DFT-r2SCAN run on NaSi2BO6 [C2], gap: HSE06, wavelength: 589, thickness: 500 finished: calculated Kane energy at the minimum direct band gap = 0.01 eV
DFT-r2SCAN run on ZnFe3Mn4C2 [I4/mmm] finished: ΔEf = 0.04 eV per atom
HSEsol run on CdMg4S5 [C2/m] finished: ΔEf = -1.43 eV per atom
DFT-r2SCAN run on A15 SnV3, without spin polarization finished: V/N = 15.0 A^3/atom [measured: SnV3 (Pm-3n): volume = 15.23 Å³/atom (diffraction)]
DFT-r2SCAN run on iron(II) chromate (FeCrO4) [Cmcm] finished: largest atomic magnetic moment = 3.69 μB, saturation magnetisation μ_0M_s = 0.66 T, magnitude of the spin polarization at the Fermi level = 100 %, energy of the lowest non-ferromagnetic order relative to the ferromagnetic state = 68 meV per magnetic atom
derived from the filling of voids (a learned potential's choice of filling) run on VMoF6 [Fm-3m] finished: gravimetric capacity when filled with K = 89 mAh/g
DFT-r2SCAN run on Mn3LiTe4 [R-3m] finished: V/N = 24.4 A^3/atom
DFT-r2SCAN run on ZrCuGe [Pnma] finished: total magnetic moment per atom = 0.00 Bohr magnetons per atom
r2SCAN+rVV10 run on InTaO3 [Pm-3m] finished: V/N = 13.1 A^3/atom
PBEsol, on the structure from r2SCAN, of the electrons alone run on perovskite rubidium manganese fluoride [Pm-3m] finished: refractive index n (PBEsol) = 1.664, birefringence Δn calculated with PBEsol = 0.000 [measured: refractive index = 1.459]
r2SCAN+rVV10 run on Bi3La5 [P6_3/mcm] finished: density = 8.06 g/cm^3, decomposition energy (negative if stable) = 12 meV atom⁻¹, atomisation energy per atom = 4.61 eV per atom, N(EF) = 0.72 per eV per atom
DFT-r2SCAN run on RhNaGe [I4/mmm] finished: density = 5.65 g/cm^3, decomposition energy (negative if stable) = 239 meV atom⁻¹, atomisation energy per atom = 3.76 eV per atom, N(EF) = 0.56 per eV per atom
r2SCAN+U run on Sc3Fe2B3O12 [Ia-3d] finished: shear modulus of elasticity = 118 GPa, Young modulus = 302 GPa
DFT-r2SCAN run on GdFeSi [P4/nmm] finished: V/N = 18.5 A^3/atom
DFT-PBE run on Sn2Li13 [P-3m1] finished: ΔEf = -0.23 eV per atom
PET-MAD, anharmonic (SCPH), on a structure that the potential relaxed and DFT didn't run on Pb3Ag2Se4 [R-3m], temperature: 300 finished: minimum static SCPH frequency in the supercell at 300 K with a machine-learning interatomic potential = 14 cm^-1, static frequency of the softest cell-doubling mode at 300 K (SCPH, machine-learned potential) = 14 cm^-1, degree of anharmonicity at 300 K with zero-point vibrations included (SCPH, ML potential) = 0.45, F_vib(300 K, SCPH, MLIP) = -84.3 meV atom⁻¹, dynamical stabilization temperature (SCPH, machine-learned potential) = 0.0 K, anharmonicity score at 300 K for classical nuclei from SCPH with an ML potential = 0.45
r2SCANh run on Ag3SrO4 [Pm-3n] finished: calculated bandgap = 0.00 eV
r2SCAN+rVV10 run on calcium diantimonide (CaSb2) [P2_1/m] finished: V/N = 28.7 A^3/atom
r2SCAN+rVV10 run on MnFeO3(OH) [P2] finished: compression modulus = 202 GPa
DFT-r2SCAN run on MnCu4In [P63mc] finished: ΔEf = -0.06 eV per atom
HSEsol run on Cs2SnAs2 [Ibam] finished: calculated minimum vertical gap between the valence and conduction bands = 1.96 eV, density = 4.57 g/cm^3, decomposition energy (negative if stable) = -54 meV atom⁻¹
DFT-PBE run on LiSrP [P63/mmc] finished: calculated minimum vertical gap between the valence and conduction bands = 1.46 eV
HSE06 with spin-orbit coupling run on thallium tantalum selenide (Tl3TaSe4) [I-43m] finished: bandgap calculated using HSE06 with SOC = 2.35 eV, VBM spin splitting (HSE06) = 32 meV, Rashba spin-orbit coupling parameter at the top of the valence band in HSE06 = 0.57 eV Å, uniaxial share of the spin texture around the valence band maximum, calculated with HSE06 = 100 %, HSE06 overall share of valence-band-edge spins along a single axis = 33 %, HSE06 spin-splitting energy ΔE at the CBM = 0.000 meV
the Bethe-Salpeter equation (on r2SCAN's bands) run on scheelite sodium perrhenate finished: lowest singlet exciton binding energy from the Bethe–Salpeter equation = 2.566 eV, splitting between the lowest singlet and the lowest bright exciton = 456 meV, E(first non-dark singlet) − E(S1) = 170 meV, total oscillator strength f_tot of the first bright exciton = 0.34 per nm³, oscillator strength of the first bright exciton along its strongest polarization direction = 1.0 per nm³, exciton singlet–triplet splitting = 457.1 meV
DFT-r2SCAN run on TaTlF6 [P312] finished: V/N = 20.3 A^3/atom
DFT-PBE run on TmPdSn [P-62m] finished: ΔEf = -0.92 eV per atom
r2SCAN+rVV10 run on cesium tin bromide (CsSnBr3) [P-1] finished: V/N = 37.5 A^3/atom
DFT-PBE run on Ni2Ca [P6_3/mmc] finished: density = 5.58 g/cm^3, decomposition energy (negative if stable) = 22 meV atom⁻¹, atomisation energy per atom = 3.98 eV per atom, N(EF) = 0.81 per eV per atom
DFT-PBE run on ThCr2Si2-type Co2TlS2 [I4/mmm] finished: total magnetic moment per atom = 0.36 Bohr magnetons per atom [measured: net moment = 0.328 μB/atom (from the saturation magnetisation)]
DFT-HSE06 run on erbium nickelate perovskite [P2_1/c] (remark: 4f levels left out) finished: electronic band gap at the HSE06 level = 1.16 eV
DFT-r2SCAN run on monoclinic copper germanium sulfide finished: density = 4.48 g/cm^3, decomposition energy (negative if stable) = 9 meV atom⁻¹, atomisation energy per atom = 3.83 eV per atom [measured: density = 4.36 g/cm³]
DFT-r2SCAN run on In3Pd5 [Pbam] finished: density = 10.88 g/cm^3, decomposition energy (negative if stable) = -1 meV atom⁻¹, atomisation energy per atom = 4.04 eV per atom, N(EF) = 0.41 per eV per atom